Simulation summary

DFT (PBEsol) gives Ti3Co5 [P4/mmm] a lowest Γ-point phonon frequency excluding acoustic modes (imaginary reported as negative) of 94.29 cm⁻¹.
vdW-DF-C09 gives CdS [P63mc] a harmonic mean of the directional hole effective masses of 0.305 m₀. Experimentally, CdS (wurtzite, P63mc) has a hole mass of 0.8 m_e.
hybrid DFT (HSE06) gives SrCa2Te3 [C2/m] (Immm order) an atomic volume of 34.2 Å^3/atom.
DFT (r2SCAN) predicts that rhombohedral CCdTi2 [R-3m, no. 166] (in the MgTi2C lattice) has a DOS within ~0.2 eV of E_F of 0.472 states/eV per atom and a ⟨v_F⟩ of 3.560 10⁵ m/s.
DFT-LDA gives tetragonal ordered InAs0.5P0.5 [P4/mmm, no. 123] (under +1.5% shear between [001] and [110]) (remark: doubtful) a ⟨v_F⟩ of 6.684 10⁵ m/s.
DFT (r2SCAN) gives monoclinic Cu5Si [C2/m, no. 12] (in the Cu5Ge lattice) a mean nearest-neighbour distance of 2.517 Å and a mean Si-site bond distance (CN = 12) of 2.564 Å.
DFT-LDA predicts that tetragonal Co4In3Li [P4/mmm, no. 123] has a magnetic moment of 0.17 Bohr magnetons per atom.
DFT (PBEsol) predicts that rhombohedral CFe3 [R-3c, no. 167] (parallel spins) has a magnetic moment of 1.30 Bohr magnetons per atom. Measurements on CFe3 (cementite, Pnma) find a saturation moment per atom of 1.2 μB (291 K, average per Fe atom at 18 C).
DFT (PBEsol) predicts that cubic B12Zr [Fm-3m, no. 225] (remark: without LO-TO splitting) has a highest Γ-point phonon frequency of 1101 cm⁻¹. In experiments on it, the highest zone-centre phonon is 1090 cm⁻¹ (single crystal, polarised Raman scattering).
DFT (r2SCAN) gives monoclinic Au2Cs3I [C2/m, no. 12] (ordered Immm structure) an atomic volume of 52.2 Å^3/atom.
hybrid DFT (HSE06) predicts that rhombohedral As2CrSe6 [R3, no. 146] (biaxial ε_∥ = +1.6%, (0001) plane) has a magnetic moment of 0.22 Bohr magnetons per atom.
mBEEF predicts that orthorhombic Cr3Rh13 [Amm2, no. 38] (pressure: 4 GPa) has a DOS within ~0.4 eV of E_F of 1.000 states/eV per atom and a DOS spin polarization near E_F of 12.32 %.
SCAN gives MgScCuZn [P-43m] (remark: doubtful: it includes the strain energy of another functional's geometry) a ΔH_f of -0.28 eV per atom.
hybrid DFT (HSE06) gives SrAuP [I-4m2] a ΔH_f of -0.88 eV per atom.
MACE-MPA-0 (machine-learned potential) gives orthorhombic CoFeO4 [Imm2, no. 44] a lowest Γ-point phonon frequency excluding acoustic modes (imaginary reported as negative) of 122.3 cm⁻¹.
WC gives trigonal Ga2Ir2ScSr [P-3m1, no. 164] a DOS within ~0.2 eV of E_F of 0.324 states/eV per atom.
v2-sregTM predicts that monoclinic Ba5O6Y [C2/m, no. 12] has a DOS within ~0.4 eV of E_F of 0.182 states/eV per atom.
HSE06@PBE predicts that C2Ca-II has a calculated band gap E_g of 3.16 eV.
DFT (r2SCAN) gives LiAlHf2O6 [Pmm2] (on the lattice of LiAlTi2O6) a mean nearest-neighbour distance of 1.869 Å and a mean Hf-site bond distance (CN = 4) of 1.938 Å.
mBEEF predicts that rhombohedral ordered AlP0.5As0.5 [R3m, no. 160] (biaxial ε_∥ = -2.4%, (10-10) plane) has a ΔE vs. the undeformed cell of 14.25 meV per atom and an avg. in-plane stress (+ = tension) of -4.448 GPa.
DD-r²SCANH predicts that C4H9PO4Se [Pc] (at 4 GPa) has a calculated band gap E_g of 6.67 eV.
DFT (r2SCAN) gives PbCu3O4 [Pc] (remark: doubtful: it includes the strain energy of another functional's geometry) a ΔH_f of -0.65 eV per atom.
DFT (r2SCAN) predicts that SrCo2O3 [Cmmm] (+1.12% shear strain between [001] and [010]) has a DOS within ~0.2 eV of E_F of 0.410 states/eV per atom, a DOS spin polarization near E_F of -47.73 %, a ΔE vs. the undeformed cell of 0.094 meV per atom and a tangential stress of 0.208 GPa.
DFT (PBEsol) predicts that tetragonal Al2Fe2Ir2MnTi [P-4m2, no. 115] (P-4m2 chemical order, 100% hetero-pairs) has a DOS within ~0.4 eV of E_F of 0.503 states/eV per atom, a DOS spin polarization near E_F of 75.49 % and a highest spin moment of any atom of 2.744 μ_B.